Simulation summary

formula; symmetry; case; functional; remark; result; lab value
spinel MgNi2O4; -; treated as non-magnetic; DFT-LDA; doubtful: it includes the strain energy of another functional's geometry; total energy relative to the FM-initialised calculation 70.14 meV per Ni atom; -
Be2YN2Cl; P-6m2; -0.8% biaxial strain in the (0001) plane; GW (G0W0 from PBE); -; calculated energy band gap 2.63 eV; -
CdZn9; Amm2; at 10 GPa; PET-MAD-S 1.6 (machine-learned potential); -; volume 13.5 Å^3/atom; -
AgCu5Pb2; Amm2; -; LAK; -; density of states within about 0.2 eV of the Fermi energy 0.285 states/eV per atom; -
ZnSiN2; P3m1; -1% uniaxial deformation along [0001]; PET-OMAD-S (machine-learned potential); -; lowest optical-branch frequency at the BZ center (negative for an imaginary mode) 183.6 cm-1; -
HfSi3O8; P3m1; lattice parameters set to GeSi3O8 values; HSE06@PBE; -; calculated minimum direct band gap 6.262 eV; -
Zr2TiSSe5; Cm; at a pressure of 2 GPa; PBE+D3(BJ); -; density of states within about 0.2 eV of the Fermi energy 0.173 states/eV per atom; -
orthorhombic YAlO3; -; +2% uniaxial deformation along [001]; HSE06@PBE; -; calculated minimum direct band gap 7.507 eV; -
GeSb2Te4; -; 2D sheet, uniaxial ε = +1% along the shortest lattice translation; HSE06 hybrid DFT; doubtful: the step to a band edge, which was taken from another method's bands, may not hold here; ionization potential 4.74 eV; -
T′-Pr2CuO4; I4/mmm; -; DFT (PBE); -; volume 13.4 Å^3/atom; volume = 13.69 Å³/atom (diffraction)
MnGaSe2Cl; P2/m; -; DFT (PBEsol); not the ground state; average distance from the Cl site to its 4 nearest neighbors 2.646 Å; -
PbGe2Si7; R3m; -; revPBE; -; density of states within about 0.2 eV of the Fermi energy 0.101 states/eV per atom; -
HYO2; Pnma; -; DFT (PBEsol); -; "volumetric mass density 4.328 g/cm³; ⟨d_NN⟩ 1.470 Å; length of lattice vector a 10.74 Å; unit cell dimension b 3.500 Å; lattice constant c 4.979 Å; average distance from the Y site to its 6 nearest neighbors 2.277 Å"; -
rocksalt NaF; Fm-3m; -; r²SCAN+D3(BJ)-ATM; -; "mean clamped-ion dielectric constant 1.828; directionally averaged long-wavelength refractive index 1.352; birefringence Δn (n_e − n_o) 0.000"; electronic permittivity = 1.74 (rocksalt, long-wavelength electronic), refractive index = 1.319 (at 1480 nm)
GaN; P63/mmc; relaxed from P63/mmc; DFT-LDA; -; volume 11.0 Å^3/atom; GaN (P63mc): volume = 11.52 Å³/atom (diffraction)
InGaN2; Pmc21; +1.5% uniaxial deformation along [010]; HSE06@PBE; -; calculated energy band gap 1.51 eV; In0.5Ga0.5N (alloy, wurtzite, P63mc): band gap = 1.75 eV (film, 295 K, optical absorption)
baddeleyite-type TiO2; P21/c; -; HSEsol; -; calculated minimum direct band gap 3.735 eV; TiO2 (anatase, I41/amd): smallest direct gap = 3.5 eV
YSeH; P-6m2; -2.4% uniaxial strain along [11-20]; PET-OMAD-S+D3(BJ) (machine-learned potential); -; "energy difference ΔE with respect to the unstrained lattice 5.116 meV per atom; uniaxial stress σ (positive in tension) -4.517 GPa"; -
Fe4CoNi3; P4mm; ε_biax = +1.2% in the (100) plane; DFT (PBEsol); -; "lattice constant c 14.68 Å; volumetric mass density 8.694 g/cm³; ⟨d_NN⟩ 2.420 Å; shortest Fe–X distance (X in the first shell) 2.420 Å; longest Fe–neighbour distance in the first coordination sphere 2.601 Å; strain perpendicular to the (100) plane -0.711 %"; -
GaAl2Sb3; P3m1; at a pressure of 2 GPa; HSE06@PBE; -; calculated minimum direct band gap 1.302 eV; -
Cu2NiSn; Cmcm; ε_biax = +1% in the (001) plane; PET-OMat-S (machine-learned potential); -; "energy difference ΔE with respect to the unstrained lattice 1.386 meV per atom; average of the two in-plane principal stresses (tension taken as positive) 1.556 GPa"; -
ScBi2AlO6; R3; -; DFT (PBE); -; electron effective mass m* 0.56 m_0; -
Ni2AuSn; F-43m; -; revPBE; -; "density of states within about 0.2 eV of the Fermi energy 0.655 states/eV per atom; average v_F 5.575 10⁵ m/s"; -
SnGe11; P3m1; -; PET-OMAD-S (machine-learned potential); -; "elastic stiffness coefficient c44 30.15 GPa; isotropic Poisson ratio (VRH) 0.251; hardness (Vickers, empirical estimate) 5.215 GPa; speed of sound (longitudinal, polycrystalline) 4.409 km s⁻¹; shear sound speed (polycrystalline) 2.541 km s⁻¹; Debye temperature from elastic constants 292.3 K"; -
L12 PdPt3; -; -; DFT (PBEsol); -; bulk modulus B_0 270 GPa; -
1T-SnSSe; -; +2.4% equibiaxial strain in (0001), other strain components zero; PBEsol+D3(BJ); -; "energy difference ΔE with respect to the unstrained lattice 11.71 meV per atom; average of the two in-plane principal stresses (tension taken as positive) 3.472 GPa"; -
Zr2S3Se; -; 2D sheet, -0.8% in-plane biaxial strain; HSE06 hybrid DFT; -; calculated minimum direct band gap 1.839 eV; -
Ga3Li; Pm-3m; ε_biax = -2.4% in the (111) plane; r2SCAN meta-GGA; without LO-TO splitting; highest phonon wavenumber at q = 0 (without LO–TO splitting) 348 cm-1; -
AlCu; R-3m; ε_biax = -3% in the (0001) plane; DFT (PBEsol); -; "length of lattice vector a 2.666 Å; lattice constant c 12.39 Å; volumetric mass density 5.912 g/cm³; ⟨d_NN⟩ 2.576 Å; shortest Al–X distance (X in the first shell) 2.576 Å; longest Al–neighbour distance in the first coordination sphere 2.666 Å"; unstrained AlCu (body-centered orthorhombic): density = 5.13 g/cm³
ZnZrI6; R3; -; PET-OMat-S+D3(BJ) (machine-learned potential); -; lowest optical-branch frequency at the BZ center (negative for an imaginary mode) 26.54 cm-1; -
MgAl2CGe; P3m1; -1.2% uniaxial strain along [0001]; r2SCAN meta-GGA; -; "density of states within about 0.2 eV of the Fermi energy 0.108 states/eV per atom; energy difference ΔE with respect to the unstrained lattice 0.919 meV per atom; uniaxial stress σ (positive in tension) -1.594 GPa"; -
Ni3AgCu2Sn2; Pmm2; -; MS2; -; density of states within about 0.2 eV of the Fermi energy 0.567 states/eV per atom; -